{"formula": "TiMoCo₆", "sg": "P6̄m2, no. 187", "case": "under an applied pressure of 16 GPa", "xc": "DFT (r2SCAN)", "unit-cell edge length a [Å]": 4.947, "c lattice constant [Å]": 3.987, "D_calc [g/cm³]": 9.777, "mean nearest-neighbour distance [Å]": 2.402, "smallest first-neighbour distance of titanium [Å]": 2.474, "first-shell Ti bond distance (max.) [Å]": 2.488}
{"formula": "La₃TiAl₂O₉", "sg": "P3̄m1, no. 164", "xc": "DFT (r2SCAN)", "remark": "doubtful: the run may have ended in a false, metastable or unconverged electronic or spin state", "unit-cell edge length a [Å]": 5.431, "c lattice constant [Å]": 6.644}
{"formula": "C₁₄H₁₀N₄O₄", "sg": "P1̄, no. 2", "xc": "r2SCAN+D3(BJ)", "unit-cell edge length a [Å]": 3.638, "b lattice parameter [Å]": 7.565, "c lattice constant [Å]": 12.14, "D_calc [g/cm³]": 1.529, "mean nearest-neighbour distance [Å]": 1.139, "experimental value": "a = 3.684, b = 7.582, c = 12.451 Å (single crystal, 298 K, single-crystal X-ray diffraction, on the paper's own axes)"}
{"formula": "Gd₂Mn₂O₇", "sg": "C2/m, no. 12", "case": "uniaxial strain ∥ [100]: -2.4%", "xc": "DFT (PBEsol)", "unit-cell edge length a [Å]": 6.976, "b lattice parameter [Å]": 9.179, "c lattice constant [Å]": 5.061, "D_calc [g/cm³]": 5.616, "mean nearest-neighbour distance [Å]": 1.854, "smallest first-neighbour distance of gadolinium [Å]": 2.256}
{"formula": "Y2OsPt3Si4", "sg": "P-4m2", "case": "-1.2% biaxial strain in the (001) plane", "xc": "DFT (r2SCAN)", "unit-cell edge length a [Å]": 4.077, "c lattice constant [Å]": 10.05, "D_calc [g/cm³]": 10.59, "mean nearest-neighbour distance [Å]": 2.558, "smallest first-neighbour distance of silicon [Å]": 2.413, "first-shell Si bond distance (max.) [Å]": 2.423}
{"formula": "SnMoS₂Se₂", "sg": "Pm, no. 6", "case": "under an applied pressure of 4 GPa", "xc": "r2SCAN+rVV10", "unit-cell edge length a [Å]": 5.461, "b lattice parameter [Å]": 3.476, "c lattice constant [Å]": 6.570, "D_calc [g/cm³]": 5.820, "mean nearest-neighbour distance [Å]": 2.468}
{"formula": "Pt₇Ge", "sg": "Fm3̄m, no. 225", "xc": "DFT (r2SCAN)", "unit-cell edge length a [Å]": 7.881, "D_calc [g/cm³]": 19.51, "mean nearest-neighbour distance [Å]": 2.786}
{"formula": "Ba5SrTi4O14", "sg": "Amm2", "case": "at 4.5 GPa", "xc": "DFT (r2SCAN)", "unit-cell edge length a [Å]": 5.593, "b lattice parameter [Å]": 5.593, "c lattice constant [Å]": 20.93, "D_calc [g/cm³]": 6.034, "mean nearest-neighbour distance [Å]": 2.144, "smallest first-neighbour distance of barium [Å]": 2.619}
{"formula": "YMn₂Co₂", "sg": "I4/mmm, no. 139", "case": "(110) biaxial strain, ε = -1%", "xc": "DFT (r2SCAN)", "remark": "doubtful", "unit-cell edge length a [Å]": 3.908, "c lattice constant [Å]": 10.05, "D_calc [g/cm³]": 6.850, "mean nearest-neighbour distance [Å]": 2.418, "smallest first-neighbour distance of yttrium [Å]": 2.942, "first-shell Y bond distance (max.) [Å]": 3.184}
{"formula": "MgIr₂Sn₂", "sg": "Pmmn, no. 59", "xc": "DFT (r2SCAN)", "unit-cell edge length a [Å]": 4.317, "b lattice parameter [Å]": 4.460, "c lattice constant [Å]": 9.763, "D_calc [g/cm³]": 11.42, "mean nearest-neighbour distance [Å]": 2.695}
{"formula": "CoGaAl₂", "sg": "Cmcm, no. 63", "case": "(010) biaxial strain, ε = -1%", "xc": "DFT (r2SCAN)", "unit-cell edge length a [Å]": 2.999, "b lattice parameter [Å]": 9.239, "c lattice constant [Å]": 7.869, "D_calc [g/cm³]": 5.564, "mean nearest-neighbour distance [Å]": 2.432, "smallest first-neighbour distance of aluminum [Å]": 2.414}
{"formula": "LaMnGe", "sg": "P4/nmm", "case": "+2% uniaxial strain along [001]", "xc": "DFT (PBEsol)", "unit-cell edge length a [Å]": 4.040, "c lattice constant [Å]": 7.562, "D_calc [g/cm³]": 7.169, "mean nearest-neighbour distance [Å]": 2.656, "smallest first-neighbour distance of manganese [Å]": 2.466, "first-shell Mn bond distance (max.) [Å]": 2.466, "experimental value": "unstrained LaMnGe (P4/nmm): a = 4.254 Å"}
{"formula": "Ti₂Ta₂Nb₂C₃", "sg": "C2/m, no. 12", "xc": "DFT (r2SCAN)", "unit-cell edge length a [Å]": 10.93, "b lattice parameter [Å]": 3.128, "c lattice constant [Å]": 7.498, "D_calc [g/cm³]": 9.151, "mean nearest-neighbour distance [Å]": 2.147, "∠(a, c) of the conventional cell [deg]": 105.9}
{"formula": "MgHg2Zn2Se5", "sg": "I-4m2", "xc": "hybrid DFT (HSE06)", "unit-cell edge length a [Å]": 4.193, "c lattice constant [Å]": 29.81, "D_calc [g/cm³]": 6.027, "mean nearest-neighbour distance [Å]": 2.547}
{"formula": "UBiTe", "sg": "P4/nmm, no. 129", "case": "(001) biaxial strain, ε = +1%", "xc": "DFT (PBEsol)", "unit-cell edge length a [Å]": 4.387, "c lattice constant [Å]": 8.882, "D_calc [g/cm³]": 11.16, "mean nearest-neighbour distance [Å]": 3.117, "smallest first-neighbour distance of tellurium [Å]": 3.124, "first-shell Te bond distance (max.) [Å]": 3.174, "experimental value": "unstrained UBiTe (ZrSiS type, P4/nmm): a = 4.434, c = 9.157 Å"}
{"formula": "Mn₄ZnGaC₂", "sg": "P6̄m2, no. 187", "xc": "DFT (r2SCAN)", "unit-cell edge length a [Å]": 2.875, "c lattice constant [Å]": 12.67, "D_calc [g/cm³]": 6.940, "mean nearest-neighbour distance [Å]": 2.150}
{"formula": "MoRuCo", "sg": "P6₃/mmc, no. 194", "case": "uniaxial strain ∥ [11̄00]: +0.75%", "xc": "DFT (r2SCAN)", "unit-cell edge length a [Å]": 4.174, "c lattice constant [Å]": 5.221, "D_calc [g/cm³]": 10.84, "mean nearest-neighbour distance [Å]": 2.469, "smallest first-neighbour distance of ruthenium [Å]": 2.611, "first-shell Ru bond distance (max.) [Å]": 2.748}
{"formula": "LiYbAg₂Sb₂", "sg": "P3̄m1, no. 164", "case": "(0001) biaxial strain, ε = -3%", "xc": "DFT (r2SCAN)", "unit-cell edge length a [Å]": 4.452, "c lattice constant [Å]": 7.515, "D_calc [g/cm³]": 8.230, "mean nearest-neighbour distance [Å]": 2.814, "smallest first-neighbour distance of lithium [Å]": 2.737, "first-shell Li bond distance (max.) [Å]": 2.737}
{"formula": "Cs₂AgLaCl₆", "sg": "Fm3̄m, no. 225", "xc": "DFT (PBEsol)", "unit-cell edge length a [Å]": 10.82, "D_calc [g/cm³]": 3.807, "mean nearest-neighbour distance [Å]": 2.909}
{"formula": "GaAl₃P₂As₂", "sg": "Amm2, no. 38", "xc": "hybrid DFT (HSE06)", "unit-cell edge length a [Å]": 3.938, "b lattice parameter [Å]": 7.877, "c lattice constant [Å]": 11.14, "D_calc [g/cm³]": 3.483, "mean nearest-neighbour distance [Å]": 2.398}
{"formula": "SrTa2O6", "sg": "P4/mmm", "case": "+1% biaxial strain in the (001) plane", "xc": "hybrid DFT (HSE06)", "unit-cell edge length a [Å]": 3.968, "c lattice constant [Å]": 7.917, "D_calc [g/cm³]": 7.266, "mean nearest-neighbour distance [Å]": 2.051, "smallest first-neighbour distance of tantalum [Å]": 1.905, "first-shell Ta bond distance (max.) [Å]": 2.053}
{"formula": "K₄Co₇O₁₆", "sg": "P2₁, no. 4", "xc": "DFT (r2SCAN)", "remark": "doubtful: two programs disagree under PBEsol", "unit-cell edge length a [Å]": 7.737}
{"formula": "C₂H₈ZnN₂O₄Te₂", "sg": "P2₁/c, no. 14", "case": "under an applied pressure of 8 GPa", "xc": "r2SCAN+rVV10", "unit-cell edge length a [Å]": 7.201, "b lattice parameter [Å]": 9.417, "c lattice constant [Å]": 6.039, "D_calc [g/cm³]": 3.715, "mean nearest-neighbour distance [Å]": 1.175}
{"formula": "SnPbSeTe", "sg": "P4/nmm, no. 129", "case": "(001) biaxial strain, ε = -0.75%", "xc": "rev-vdW-DF2", "unit-cell edge length a [Å]": 4.393, "c lattice constant [Å]": 12.57, "D_calc [g/cm³]": 7.291, "mean nearest-neighbour distance [Å]": 3.032, "smallest first-neighbour distance of lead [Å]": 3.108, "first-shell Pb bond distance (max.) [Å]": 3.221}